Simulation summary

When antifluorite potassium selenide in Fm-3m, no. 225 (using the K₂S cell parameters) is calculated with GW (G0W0 from PBE), the computed band gap is 4.01 eV. When ZnMnS₂ in Cm, no. 8 (+1% (001) biaxial strain, out-of-plane dimension fixed) is calculated with HSE06, the computed band gap is 2.95 eV. We ran HSE06@PBE on gamma-aluminum hydride (uniaxially strained by -1% along [100]) and found that its computed band gap is 4.29 eV. As measured, unstrained AlH3 (R-3c) has an optical gap of 3.72 eV (powder, UV-vis diffuse reflectance absorption edge). When LiNbO3 in R3m is calculated with HSE06, the computed band gap is 4.15 eV. Measurements on LiNbO3 (R3c) find an optical gap of 3.8 eV (single crystal, approximate, absorption edge at 330 nm). We ran PW91 on KGaOSe in Pmm2 and found that its computed band gap is 0.00 eV. When NiCoGe₄ in R-3m, no. 166 (uniaxially strained by +1% along [0001]) is calculated with LDA, the computed band gap is 0.00 eV. We ran GGA-PBEsol on HfP2S6 in Fdd2 and found that its computed band gap is 2.29 eV. We ran GGA-PBEsol on GeSi₁₁ in P3m1, no. 156 and found that its computed band gap is 0.42 eV. We ran revTPSS on AlInPSb in Pmm2, no. 25 (P = 0.5 GPa) and found that its computed band gap is 0.00 eV. We ran GGA-PBE on wurtzite AlAs in P63mc and found that its computed band gap is 1.68 eV. In experiments on AlAs (F-43m), the band gap is 2.16 eV (approximate). When tungsten trisulfide in P4/ncc, no. 130 is calculated with r²SCAN, the computed band gap is 1.00 eV. When lanthanum tantalate in P-4m2, no. 115 (P = 4.5 GPa) is calculated with HSE06@PBE, the computed band gap is 3.87 eV. When willemite-II silicon nitride in I-43d, no. 220 is calculated with PBE0@PBE, the computed band gap is 6.24 eV. When Si3N4 (amorphous) is measured, the band gap is 5.0 eV (approximate value). We ran LDA on Mo₃TiCN₃ in P3m1, no. 156 (sheared by +3.38% between the [1-100] and [0001] axes) and found that its computed band gap is 0.00 eV. We ran HSE06 on In₆PNAs₂Sb₂ in Cm, no. 8 (sheared by +1.2% between the [100] and [010] axes) and found that its computed band gap is 0.00 eV. We ran B3PW91 on MoWS₂Se₂ in P-6m2, no. 187 (+3% (0001) biaxial strain, out-of-plane dimension fixed) and found that its computed band gap is 0.84 eV. Experiment gives MoWS2Se2 (alloy, P63/mmc) an optical gap of 1.74 eV (nanostructure, UV-Vis absorbance). We ran HSE06@PBE on Ga₃In₂P₂As₃ in Cm, no. 8 (+0.5% (010) biaxial strain) and found that its computed band gap is 1.13 eV. We ran GGA-PBEsol on scheelite-type silver perrhenate (+3.6% (100) biaxial strain) and found that its computed band gap is 1.84 eV. We ran GGA-PBE on Cu2V2O7 in C2/m (+2.25% shear strain between [100] and [010]) and found that its computed band gap is 0.59 eV. Experiment gives unstrained Cu2V2O7 (phase not stated) a band gap of 2.2 eV (sonication-assisted sol-gel synthesis). We ran LDA on PdPtSi2 in P21/m and found that its computed band gap is 0.00 eV. We ran LDA on ZrHf₂S₃Se₃ in P3m1, no. 156 (+1.5% (0001) biaxial strain, out-of-plane dimension fixed) and found that its computed band gap is 0.32 eV. We ran rSCAN on WTaZrC₃ in P-3m1, no. 164 (uniaxially strained by -2.4% along [1-100]) and found that its computed band gap is 0.00 eV. We ran HSE06 on MoWS₄ in P-6m2, no. 187 (P = 1.5 GPa) and found that its computed band gap is 1.20 eV. In the lab, MoWS4 (alloy, P63/mmc) at ambient pressure shows a band gap of 1.4 eV (photoluminescence at ambient conditions). We ran PBE+rVV10L on GeZnO₂ in R-3m, no. 166 and found that its computed band gap is 0.39 eV.